Relaxed structures from a DFT study of ZnO (P63mc) with Ca on 1.39% of the Zn sites (5.9×10²⁰ cm⁻³); periodic array of neutral dopants, at the undoped r2SCAN lattice

They can include metastable forms, forms that only their symmetry keeps from distorting, and reference structures, such as a clean host or a free molecule. Many lattices were held, and may come from another functional.

A doped cell (1 Ca, 72 O and 71 Zn atoms), relaxed in r2SCAN on the undoped crystal's lattice:
144
Lattice="-9.7064 -5.604 0 -9.7064 5.604 0 0 0 -15.6349" pbc="T T T"
Zn -14.56 -0.934 -15.617
Zn -8.089 -0.934 -15.617
O -12.938 -3.733 -13.659
O -9.71 -3.733 -13.659
O -6.476 -3.739 -13.657
O -11.324 -0.928 -13.657
O -4.854 -0.938 -13.659
O -12.946 1.87 -13.659
O -9.702 1.87 -13.659
O -6.466 1.865 -13.657
O -8.088 4.666 -13.659
O -14.56 -0.934 -13.642
O -8.089 -0.934 -13.642
O -1.618 -0.934 -13.479
Zn -8.096 -4.674 -13.031
Zn -11.324 -4.647 -12.979
Zn -12.938 -1.865 -13.025
Zn -9.711 -1.865 -13.025
Zn -6.471 -1.873 -13.025
Zn -3.255 -1.879 -12.979
Zn -14.564 0.936 -13.025
Zn -11.324 0.942 -13.031
Zn -8.084 0.936 -13.025
Zn -4.846 0.93 -13.031
Zn -9.687 3.725 -12.979
Zn -6.471 3.731 -13.025
O -8.091 -4.671 -11.051
O -11.324 0.937 -11.051
O -4.851 0.933 -11.051
O -11.324 -4.654 -11.009
O -12.942 -1.869 -11.05
O -9.706 -1.869 -11.05
O -6.471 -1.867 -11.05
O -3.249 -1.876 -11.009
O -14.559 0.934 -11.05
O -8.089 0.934 -11.05
O -9.693 3.728 -11.009
O -6.471 3.737 -11.05
Zn -9.699 -3.731 -10.406
Zn -6.472 -3.736 -10.43
Zn -17.787 -0.93 -10.406
Zn -14.56 -0.934 -10.428
Zn -11.324 -0.933 -10.43
Zn -8.089 -0.934 -10.428
Zn -4.862 -0.93 -10.406
Zn -1.618 -0.934 -10.427
Zn -12.943 1.859 -10.406
Zn -9.706 1.859 -10.406
Zn -6.47 1.868 -10.43
Zn -3.243 1.873 -10.406
O -6.472 -3.737 -8.455
O -14.56 -0.934 -8.452
O -11.324 -0.933 -8.455
O -8.089 -0.934 -8.452
O -6.47 1.867 -8.455
O -12.941 -3.734 -8.432
O -9.708 -3.734 -8.432
O -4.854 -0.936 -8.432
O -1.618 -0.934 -8.44
O -12.944 1.868 -8.432
O -9.704 1.868 -8.432
O -8.088 4.668 -8.432
Zn -8.085 -4.668 -7.822
Zn -12.94 -1.861 -7.823
Zn -9.708 -1.861 -7.823
Zn -6.476 -1.873 -7.823
Zn -3.23 -1.865 -7.807
Zn -14.567 0.932 -7.823
Zn -11.324 0.93 -7.822
Zn -8.082 0.932 -7.823
Zn -4.857 0.936 -7.822
Zn -1.618 0.928 -7.807
Zn -9.711 3.739 -7.807
Zn -6.466 3.731 -7.823
O -8.083 -4.667 -5.85
O -12.94 -1.861 -5.85
O -9.709 -1.861 -5.85
O -6.476 -1.874 -5.85
O -3.228 -1.864 -5.823
O -14.567 0.932 -5.85
O -11.324 0.928 -5.85
O -8.081 0.932 -5.85
O -4.859 0.937 -5.85
O -1.618 0.926 -5.823
O -9.713 3.74 -5.823
O -6.466 3.73 -5.85
Zn -12.951 -3.728 -5.235
Zn -9.697 -3.728 -5.235
Zn -6.471 -3.736 -5.21
Zn -17.784 -0.93 -5.235
Zn -14.56 -0.934 -5.221
Zn -11.324 -0.934 -5.21
Zn -8.089 -0.934 -5.221
Zn -4.864 -0.93 -5.235
Zn -1.618 -0.934 -5.167
Zn -12.944 1.856 -5.235
Zn -9.704 1.856 -5.235
Zn -6.471 1.868 -5.21
O -12.965 -3.719 -3.262
O -9.683 -3.719 -3.262
O -17.769 -0.922 -3.262
O -4.879 -0.922 -3.262
O -12.945 1.84 -3.262
O -9.704 1.84 -3.262
O -6.471 -3.736 -3.236
O -14.56 -0.934 -3.249
O -11.324 -0.934 -3.236
O -8.089 -0.934 -3.249
O -1.618 -0.934 -3.16
O -6.471 1.868 -3.236
Zn -11.324 -4.609 -2.66
Zn -3.289 -1.899 -2.66
Zn -9.653 3.705 -2.66
Zn -8.089 -4.67 -2.609
Zn -16.168 -1.869 -2.612
Zn -12.946 -1.859 -2.612
Zn -9.703 -1.859 -2.612
Zn -6.48 -1.869 -2.612
Zn -14.565 0.926 -2.612
Zn -11.324 0.935 -2.609
Zn -8.083 0.926 -2.612
Zn -4.853 0.934 -2.609
O -11.324 -4.448 -0.708
O -3.428 -1.979 -0.708
O -9.514 3.625 -0.708
O -8.11 -4.682 -0.626
O -16.131 -1.89 -0.637
O -6.518 -1.89 -0.637
O -12.946 -1.817 -0.637
O -9.702 -1.817 -0.637
O -14.602 0.905 -0.637
O -8.046 0.905 -0.637
O -4.832 0.922 -0.626
O -11.324 0.959 -0.626
Ca -1.618 -0.934 -0.061
Zn -12.959 -3.671 -0.006
Zn -9.689 -3.671 -0.006
Zn -6.488 -3.746 -0.004
Zn -17.73 -0.951 -0.006
Zn -4.918 -0.951 -0.006
Zn -11.324 -0.914 -0.004
Zn -12.989 1.82 -0.006
Zn -9.659 1.82 -0.006
Zn -6.454 1.858 -0.004
